DFT results

| Formula | Space group | System | Functional | Remark | Result | experimental value |
|---|---|---|---|---|---|---|
| tetragonal PbCdCs2Br6 | P4/mmm, no. 123 | - | PET-OMat-S (machine-learned potential) | - | volume 39.3 Å³/atom | - |
| ordered Hf0.5Ti0.5Te2 | - | neutral Hf monovacancy (V(Hf)) in a sheet, 36-atom simulation cell | hybrid DFT (HSE06) | doubtful: this k-mesh is coarse for a metal | work function 5.24 eV | - |
| MnP-type NiSi | Pnma | (001) surface, 8.3 Å film | DFT (PBE) | doubtful: it includes the strain energy of another functional's geometry | E_surf 1.92 J m-2 | - |
| Ni3Pt2Co | - | thin (100)-oriented layer, ~13 Å thick, indexed on the ordered crystal's axes, outermost Pt replaced by Ru | DFT (PBE) | - | electronic DOS in a window of about ±0.2 eV centered on the Fermi energy 1.367 states/eV per atom; electron spin polarization in an energy window around E_F -47.43 %; highest spin moment of any atom 2.044 Bohr magnetons | - |
| Co2B | I4/mcm | (101) surface, 4.8 Å film | DFT (PBE) | - | total magnetic moment per atom 0.74 μ_B/atom | - |
| rhombohedral ordered AlP0.8As0.2 | R3m, no. 160 | - | DFT (LDA) | - | electron effective mass 0.32 m_0 | - |
| rock salt ScN | - | (001) facet, slab thickness = 11.2 Å | DFT (PBEsol) | - | E_surf 1.36 J m-2 | - |
| orthorhombic NiPtSi2 | Pmn21, no. 31 | neutral Pt monovacancy (V(Pt)), 32-atom simulation cell | DFT (r2SCAN) | - | electronic DOS in a window of about ±0.4 eV centered on the Fermi energy 0.271 states/eV per atom | - |
| Li3Zn2SbO6 | C2/m | - | DFT (LDA) | - | volume 9.2 Å³/atom | - |
| trigonal NbHfN2 | P-3m1, no. 164 | - | PET-OMat-S (machine-learned potential) | - | lowest Γ-point phonon frequency excluding acoustic modes (imaginary reported as negative) 96.08 cm⁻¹ | - |
| theta-TaN | P-6m2 | (11-20) surface, 5.9 Å film | DFT (PBE) | doubtful: it includes the strain energy of another functional's geometry | E_surf 3.07 J m-2 | - |
| Al4Sb3As | P-43m | - | DFT (r2SCAN) | - | density ρ 4.097 g/cm³; ⟨d_NN⟩ 2.571 Å; cell length a 6.056 Å; average bond length from As to its 4 closest atoms 2.518 Å; average bond length from Sb to its 4 closest atoms 2.659 Å | - |
| trigonal Ga6N5As | P3m1, no. 156 | Sn substituting for Ga (Sn(Ga)) (site 2 of 6), doped with 5.56% tin | DFT (LDA) | - | electronic DOS in a window of about ±0.4 eV centered on the Fermi energy 0.105 states/eV per atom | - |
| β-CrPO4 | - | - | DFT (PBEsol) | not the ground state | highest spin moment of any atom 2.795 Bohr magnetons | ordered moment = 2.55 μB (for Cr, 5 K, powder neutron diffraction) |
| NbSeSBr2 | C2/m | - | MACE-MPA-0+D3(BJ) (machine-learned potential) | - | enthalpy of formation -1.00 eV atom⁻¹ | - |
| hexagonal TaZrB4 | P6/mmm, no. 191 | neutral Ta monovacancy (V(Ta)), 24-atom simulation cell | DFT (PBEsol) | - | average outward displacement of the defect's nearest neighbors -0.041 Å; largest displacement of a host atom 0.045 Å | - |
| antiperovskite Na3OCl | - | neutral Na monovacancy (V(Na)), 35-atom simulation cell | BLYP | - | total magnetic moment per cell 1 Bohr magnetons; highest spin moment of any atom 0.320 Bohr magnetons | - |
| rhombohedral ordered CdS0.6Se0.2Te0.2 | R3m, no. 160 | - | Stillinger-Weber (force field) | - | elastic stiffness constant C44 30.37 GPa | - |
| SnGe5N8 | Pm | neutral Cu interstitial, 28-atom cell | r2SCAN+D3(BJ) | - | calculated largest energy gap near the Fermi level 0.995 eV; calculated E_LUMO − E_HOMO 0.000 eV | - |
| SnHfSi2O8 | P-1 | - | DFT (PBE) | - | density ρ 6.573 g/cm³; ⟨d_NN⟩ 1.833 Å; cell length a 4.588 Å; unit cell dimension b 5.331 Å; lattice parameter c 5.341 Å; average bond length from Si to its 6 closest atoms 1.836 Å | - |
| C15 ZrZn2 | Fd-3m | Mo substituting for Zr, 1 in 8 | DFT (PBEsol) | - | cell length a 7.234 Å; mean dopant–neighbour distance over the 16 closest atoms 2.985 Å; relative change in volume per atom -2.119 % | - |
| monoclinic BiSb3Se3Te3 | Cm, no. 8 | free-standing 2D crystal, 2-layer | MACE-MPA-0+D3(BJ) (machine-learned potential) | - | cleavage energy 0.45 J m-2 | - |
| hexagonal ordered Na0.75Li0.25S | P-6m2, no. 187 | - | DFT (PBEsol) | - | volume 20.5 Å³/atom | - |
| Nb2MoCN2 | P-6m2 | - | DFT (PBEsol) | - | electronic DOS in a window of about ±0.4 eV centered on the Fermi energy 0.303 states/eV per atom | - |
| rhombohedral LiAgCl2 | R-3m, no. 166 | (10-10) facet, slab thickness = 7.5 Å | HSE03 | - | CBM depth below vacuum 3.70 eV | - |
| B2 MgAg | Pm-3m | - | PBEsol+D3 | - | electronic DOS in a window of about ±0.2 eV centered on the Fermi energy 0.279 states/eV per atom; Fermi-surface average of v_F 12.71 10⁵ m/s | - |
| rhombohedral BiSnSbS4 | R3m, no. 160 | free-standing 2D crystal, 2-layer | DFT (LDA) | - | cleavage energy 0.21 J m-2 | - |
| hexagonal ReVB4 | P-6m2, no. 187 | - | MACE-MPA-0 (machine-learned potential) | - | isotropic shear modulus μ (Hill approximation) 159.7 GPa; aggregate Young's modulus Y (VRH) 395.5 GPa; elastic stiffness constant C11 432.3 GPa; elastic stiffness constant C12 166.1 GPa; elastic stiffness constant C13 108.5 GPa; elastic stiffness constant C33 653.5 GPa | - |
| tetragonal AgInTe2 | P-421m, no. 113 | (100) facet, slab thickness = 3.7 Å | DFT (PBE) | - | E_surf 0.18 J m-2 | - |
| monoclinic CuAgF4 | P21/c, no. 14 | free-standing 2D crystal, 2-layer | PET-MAD-S 1.6+D3(BJ) (machine-learned potential) | - | cleavage energy 0.69 J m-2 | - |
| orthorhombic AlYLiSi2 | Imm2, no. 44 | neutral Li monovacancy (V(Li)), relative to the pure elements, supercell of 35 atoms | DFT (PBE) | - | defect formation energy 1.61 eV | - |
| YTaMo3W | R3m | - | DFT (PBEsol) | - | enthalpy of formation 0.10 eV atom⁻¹ | - |